Calculated properties

crystal & space group & case & experimental value & method & remark & result \\
\hline
monoclinic In$_{2}$S$_{3}$ (diindium trisulfide) & P2$_{1}$/m, No. 11 & (100) surface plane, t$_{film}$ = 12.4 Å & bulk In2S3 (I41/amd): band gap = 2.1 eV & r2SCAN & - & calculated band gap E$_{g}$ 1.38 eV \\
rhombohedral Al$_{2}$VTi$_{4}$C$_{3}$ & R-3m, No. 166 & - & - & PBEsol & - & D(E) averaged from about 0.4 eV below to about 0.4 eV above E$_{F}$ 0.372 states/eV per atom \\
monoclinic ZrHf$_{2}$S$_{4}$Se$_{2}$ & C2, No. 5 & nanosheet, 1-layer & - & rVV10 & doubtful & electron effective mass 0.44 m0 \\
gamma titanium monoaluminide & - & magnesium substitutional on aluminum ($\mathrm{Mg_{Al}}$), 6.25% Mg substitution & - & HSE12s & - & D(E) averaged from about 0.4 eV below to about 0.4 eV above E$_{F}$ 0.621 states/eV per atom \\
Y3NiSn5 & P-62m & - & - & LDA & - & D(E) averaged from about 0.2 eV below to about 0.2 eV above E$_{F}$ 0.608 states/eV per atom \\
orthorhombic Ni$_{10}$Si$_{2}$SeS$_{3}$ & Amm2, No. 38 & - & - & r2SCAN+D3(BJ) & - & atomic volume 13.1 Å³/atom \\
monoclinic Zn$_{2}$Ag$_{5}$Mg$_{5}$ & C2/m, No. 12 & neutral vacant magnesium site ($\mathrm{Va_{Mg}}$) (site 2 of 3), 36-site supercell & - & PBEsol & - & D(E) averaged from about 0.4 eV below to about 0.4 eV above E$_{F}$ 0.311 states/eV per atom \\
HfPd2Te6 & P-3m1 & Pt substituting for Pd, 1 in 8 & - & r2SCAN+D3(BJ)-ATM & - & D(E) averaged from about 0.4 eV below to about 0.4 eV above E$_{F}$ 0.447 states/eV per atom \\
rhombohedral VBaF$_{6}$ & R-3m, No. 166 & (11-20) surface plane, t$_{film}$ = 11.1 Å & - & MACE-MPA-0+D3(BJ) (machine-learned potential) & - & E$_{surf}$ 0.38 J/m^2 \\
monoclinic WTa$_{2}$S$_{6}$ & C2/m, No. 12 & - & - & SG4 & doubtful: it includes the strain energy of another functional's geometry & formation energy per atom -0.92 eV per atom \\
monoclinic AlIn$_{3}$As$_{2}$Sb$_{2}$ & Cm, No. 8 & selenium substitutional on antimony ($\mathrm{Se_{Sb}}$) (site 1 of 4), 1 of 8 replaced & - & PBEsol+D3(BJ) & doubtful: it includes the strain energy of another functional's geometry & ΔE$_{sub}$ -0.45 eV \\
tetragonal CuAg$_{2}$PTe$_{4}$ & I-4, No. 82 & neutral vacant silver site ($\mathrm{Va_{Ag}}$) (site 2 of 2), relative to the pure elements, supercell of 32 atoms & - & HSE06 & - & energy of formation 0.94 eV \\
tetragonal Pt$_{4}$RhV$_{5}$ & P4/mmm, No. 123 & - & - & PET-OMat-S (machine-learned potential) & - & bulk modulus B 227 GPa \\
NiAl2O4 & I41/amd & Mn substituting for Ni, 1 in 4 & - & r2SCAN & doubtful: it includes the strain energy of another functional's geometry & ΔE$_{sub}$ -1.36 eV \\
CaSiF6 & Fm-3m & neutral Ca vacancy, 32-atom cell & - & PBEsol & - & total magnetic moment per cell 2 μB; maximum site-projected spin moment 0.195 μB \\
rhombohedral GaVO$_{2}$ & R-3m, No. 166 & (11-20) surface plane, t$_{film}$ = 6.9 Å & - & r2SCAN+rVV10 & - & calculated band gap E$_{g}$ 0.00 eV \\
CaPtP & P63/mmc & - & - & r2SCAN+SOC & doubtful: it includes the strain energy of another functional's geometry & formation energy per atom -1.24 eV per atom \\
m-lanthanum orthovanadate & - & - & band gap = 3.5 eV (monoclinic monazite, powder) & r2SCAN+rVV10 & - & calculated widest DOS gap near the Fermi level E$_{F}$ 4.013 eV; calculated electronic gap between occupied and empty levels 4.013 eV \\
orthorhombic ZnSn$_{2}$O$_{3}$ & Pmn2$_{1}$, No. 31 & - & - & r2SCAN+D3(BJ) & - & formation energy per atom -1.29 eV per atom \\
tetragonal AuSr$_{2}$ & I4/mcm, No. 140 & neutral strontium antisite on the gold site ($\mathrm{Sr_{Au}}$), 24-site supercell & - & r2SCAN & - & mean radial displacement of the defect's first coordination shell (positive outward) 0.134 Å; largest displacement of a host atom 0.391 Å \\
orthorhombic Fe$_{3}$N$_{2}$ & Pnma, No. 62 & (001) surface plane, t$_{film}$ = 5.5 Å & - & HSE06 & doubtful: the cells may be in different spin or electronic states, so their differences needn't come from the stated change & work function φ 4.48 eV \\
monoclinic GaIn$_{7}$Se$_{8}$ & Cm, No. 8 & nanosheet, 1-layer & - & HSE12s+SOC & doubtful & ionization potential 6.42 eV \\
monoclinic TiZr$_{2}$Se$_{3}$Te$_{3}$ & Cm, No. 8 & bismuth substitutional on selenium ($\mathrm{Bi_{Se}}$) (next to 3 Zr), 1 of 9 replaced & - & rVV10 & - & D(E) averaged from about 0.4 eV below to about 0.4 eV above E$_{F}$ 0.422 states/eV per atom \\
SnSi7C2 & Cm & - & - & TPSS & - & D(E) averaged from about 0.4 eV below to about 0.4 eV above E$_{F}$ 0.061 states/eV per atom \\
K2BaCuN6O12 & Fmmm & neutral N vacancy (site 2 of 3), 44-atom cell & - & r2SCAN+rVV10 & - & total magnetic moment per cell 3 μB; maximum site-projected spin moment 0.552 μB \\
monoclinic Mo$_{2}$ReMnNb$_{8}$ & C2/m, No. 12 & - & - & r2SCAN & - & D(E) averaged from about 0.4 eV below to about 0.4 eV above E$_{F}$ 0.645 states/eV per atom; ΔH$_{mix}$ relative to Nb$_{4}$ReMo (Cmmm) and Nb$_{4}$MnMo (Cmmm) 2.346 meV/atom \\
Zr4NiGa & I422 & (100) surface, 6.7 Å film & - & HSE06 & - & D(E) averaged from about 0.2 eV below to about 0.2 eV above E$_{F}$ 0.751 states/eV per atom \\
tetragonal Ni$_{2}$CeSi$_{2}$ & I4/mmm, No. 139 & (100) surface plane, t$_{film}$ = 6.0 Å & - & r2SCAN & doubtful: it includes the strain energy of another functional's geometry & E$_{surf}$ 1.67 J/m^2 \\
orthorhombic PdLa$_{3}$Ge$_{3}$ & Imm2, No. 44 & (100) surface plane, t$_{film}$ = 10.6 Å & - & r2SCAN & - & D(E) averaged from about 0.2 eV below to about 0.2 eV above E$_{F}$ 0.625 states/eV per atom \\
orthorhombic PtKRbTe$_{2}$ & Imm2, No. 44 & - & - & HSE06 & doubtful & electron effective mass 0.40 m0 \\
rhombohedral TaS$_{2}$ (tantalum disulphide) & R-3m, No. 166 & tellurium substitutional on sulfur ($\mathrm{Te_{S}}$) (site 2 of 2), 1 of 16 replaced & - & SCAN+rVV10 & doubtful: it includes the strain energy of another functional's geometry & ΔE$_{sub}$ 1.50 eV \\
monoclinic GaAl$_{5}$Se$_{6}$ & Cm, No. 8 & - & - & PET-OMat-S+D3(BJ) (machine-learned potential) & - & arithmetic mean of the Voigt and Reuss shear moduli 16.75 GPa; E$_{VRH}$ 41.98 GPa; maximum phonon frequency at Γ (simulation cell) 445.1 1/cm; ΔH$_{mix}$ relative to GaSe (R-3m) and AlSe (R-3m) -4.972 meV/atom; isotropic Poisson ratio (VRH) 0.253 \\